hexagonal CdH$_2$O$_2$; r2SCAN meta-GGA; electronic permittivity by r2SCAN: 3.24
spinel Ga$_2$O$_4$Zn (Fd-3m); HSE06 hybrid DFT; birefringence at 193 nm on HSE06's bands: 0.000; refractive index at 193 nm on HSE06's bands: 2.07
Hf2InN (P63/mmc); r2SCAN, from the Fermi surface; mean plasma frequency: 4.06 eV
CdMgO$_2$ (Pmc2$_1$); HSE06 hybrid DFT; volume: 13.9 Å³/atom
Al$_2$Ru$_3$Si (Immm); r2SCAN meta-GGA; energy of formation: -0.76 eV/atom
BaPdS2 (Cmcm), (010) surface; r2SCAN+rVV10; surface energy: 0.59 J/m2
BaSrZn (P4/nmm); vdW-DF-cx; calculated band gap: 0.00 eV
CdMg$_3$Te$_4$ (P-4m2); phonons at Γ and the response to a field (r2SCAN+rVV10); static permittivity, as AMSET was given it: 7.9; polar phonon's effective energy: 28 meV
Ga$_2$GeSe (P-4m2), start: r²SCAN, carriers: holes; G₀W₀@r2SCAN; hole mass by G0W0, in the lightest direction: 0.27 mₑ; hole mass by G0W0, in the heaviest direction: 0.51 mₑ; assured density-of-states mass of the holes by G0W0: 0.29 mₑ; complexity factor of the holes by G0W0: 0.9; assured complexity factor of the holes by G0W0: 0.9
Ca$_2$GaNiO$_5$ (Ima2); r2SCAN meta-GGA; bulk modulus: 142 GPa
AlMn$_2$Si$_2$ (C2/m); r2SCAN meta-GGA; energy of formation: -0.17 eV/atom
w-AlN, start: r²SCAN; G₀W₀@r2SCAN; least direct gap by G0W0 from r2SCAN: 6.37 eV; excess of the least direct gap over the band gap by G0W0 from r2SCAN: 0.00 eV; vs experiment: band gap 6.2 eV (wurtzite, 300 K, direct)
MgZn3O4 (Cm); r2SCAN with the gap of HSE06, with independent particles; film's extinction coefficient k at 248 nm: 0.29; film's refractive index n at 248 nm: 1.91
AgAlCd$_2$S$_4$ (I-42m); HSE06 hybrid DFT; volume: 23.4 Å³/atom
ScHf (P-6m2); r2SCAN meta-GGA; volume: 23.2 Å³/atom
Sr3Al2O6 (I4/mmm); HSE06 hybrid DFT; static permittivity: 12.7
Ge$_2$MgNiO$_6$ (R3); r2SCAN+U (remark: without LO-TO splitting); top optical phonon: 711 cm-1
C$_3$Sn$_2$Ti$_5$ (R-3m); r2SCAN meta-GGA; energy of formation: -0.85 eV/atom
Cu$_5$Ti(211) slab (F-43m); r2SCAN meta-GGA; surface energy: 1.80 J/m2
CuAu-type MnRh; r2SCAN meta-GGA; root-mean-square Fermi velocity: 3.72 10⁵ m/s; plasma frequency along a: 4.73 eV; plasma frequency along b: 3.08 eV; plasma frequency along c: 4.65 eV
CrB-type BTa(111) slab; r2SCAN meta-GGA; work function: 4.33 eV; vs experiment: BTa (Cmcm): work function 2.89 eV
GeNiTa (Pnma); r2SCAN+rVV10; volume: 13.9 Å³/atom
YBi(PO4)2 (I-4m2), (100) surface; r2SCAN meta-GGA; surface energy: 0.59 J/m2
Ca$_2$IrO$_5$(101) slab (Pnma); r2SCAN meta-GGA (remark: perhaps lowered by a distortion); surface energy: 0.88 J/m2
La$_2$O$_5$Sr$_2$ (Cmce); r2SCAN+rVV10; volume: 15.8 Å³/atom
CaHfPt$_2$ (P4/mmm); r2SCAN meta-GGA; volume: 19.9 Å³/atom
Se$_2$TeZn$_3$ (Cc); HSE06 hybrid DFT; calculated band gap: 2.13 eV
Cu$_2$GeSe$_4$Sr (Ama2); r2SCAN meta-GGA; lattice thermal conductivity in its best direction at 300 K by the Boltzmann equation in r2SCAN: 1.49 W/(m K); mean lattice thermal conductivity with one isotope of each element at 300 K by the Boltzmann equation in r2SCAN: 1.32 W/(m K); share of the heat-carrying phonons' scattering that is by four-phonon collisions at 300 K by the Boltzmann equation in r2SCAN: 6.8 %; free path beyond which half of the heat is carried at 300 K by the Boltzmann equation in r2SCAN: 30.8 nm; lattice thermal conductivity along a at 300 K by the Boltzmann equation in r2SCAN: 1.44 W/(m K); lattice thermal conductivity along b at 300 K by the Boltzmann equation in r2SCAN: 1.00 W/(m K)
Ca$_5$O$_6$Zn (C2/m); r2SCAN meta-GGA; net moment: 0.00 μB/atom
NScTi$_2$ (Cmmm); r2SCAN meta-GGA; density: 4.25 g/cm³; energy above competing phases: 74 meV/atom; cohesive energy: 5.56 eV/atom; states at Fermi level: 0.87 per eV per atom
CsHoTe$_2$ (R-3m), temperature: 300, mass of: Cs, mass: 23.0; Boltzmann equation in r2SCAN+rVV10, with Cs's mass set to 23; share of the lattice thermal conductivity that is tunnelling between modes at 300 K by the Boltzmann equation in r2SCAN, with one element's mass changed: 3.00 %; share of the heat-carrying phonons' scattering that is by four-phonon collisions at 300 K by the Boltzmann equation in r2SCAN, with one element's mass changed: 10.0 %; free path beyond which half of the heat is carried at 300 K by the Boltzmann equation in r2SCAN, with one element's mass changed: 19.1 nm; lattice thermal conductivity along a at 300 K by the Boltzmann equation in r2SCAN, with one element's mass changed: 3.12 W/(m K); lattice thermal conductivity along b at 300 K by the Boltzmann equation in r2SCAN, with one element's mass changed: 3.12 W/(m K); lattice thermal conductivity along c at 300 K by the Boltzmann equation in r2SCAN, with one element's mass changed: 2.18 W/(m K)
GaLiS$_2$ (Pna2$_1$), temperature: 300; HSE06 hybrid DFT; lattice thermal conductivity in its best direction at 300 K by the Boltzmann equation in HSE06: 13.53 W/(m K); mean lattice thermal conductivity with one isotope of each element at 300 K by the Boltzmann equation in HSE06: 12.33 W/(m K); share of the heat-carrying phonons' scattering that is by four-phonon collisions at 300 K by the Boltzmann equation in HSE06: 11.1 %; free path beyond which half of the heat is carried at 300 K by the Boltzmann equation in HSE06: 103.1 nm; lattice thermal conductivity along a at 300 K by the Boltzmann equation in HSE06: 11.82 W/(m K); lattice thermal conductivity along b at 300 K by the Boltzmann equation in HSE06: 10.76 W/(m K); vs experiment: thermal conductivity 10.06 W/(m K) (along c, 296.6 K, laser flash)